{"formula": "InPtI7", "sg": "P-1", "case": "nonmagnetic calculation", "xc": "r²SCAN+rVV10", "ρ_calc [g cm⁻³]": 5.63, "atomization energy per atom [eV/atom]": 2.42}
{"formula": "FeTiH6", "sg": "P63mc", "xc": "GGA-PBE", "formation energy [eV/atom]": -0.13}
{"formula": "CaMgF4", "sg": "C2/c", "xc": "r²SCAN", "calculated energy gap [eV]": 7.90}
{"formula": "Ca3N2", "sg": "R-3c", "xc": "HSE", "formation energy [eV/atom]": -0.73, "lab value": "Ca3N2 (Ia-3): formation enthalpy -0.911 eV per atom (by oxide melt drop solution calorimetry)"}